{"formula": "orthorhombic ordered PbS₀.₂₅Se₀.₇₅", "sg": "Cmmm", "xc": "PBEsol", "volume per atom [Å^3/atom]": 27.7}
{"formula": "Cu3Au-type Pt₃Hf", "xc": "PET-OMat-S (machine-learned potential)", "volume per atom [Å^3/atom]": 16.4, "measured": "Pt3Hf (P63/mmc): volume 15.83 Å³/atom (diffraction)"}
{"formula": "trigonal AlIn₅N₄P₂", "sg": "P3m1", "xc": "r²SCAN", "volume per atom [Å^3/atom]": 17.7}
{"formula": "orthorhombic Al₂ScLaO₆", "sg": "Imm2", "case": "-0.8% (001) biaxial strain", "xc": "MACE-MPA-0 (machine-learned potential)", "volume per atom [Å^3/atom]": 10.4}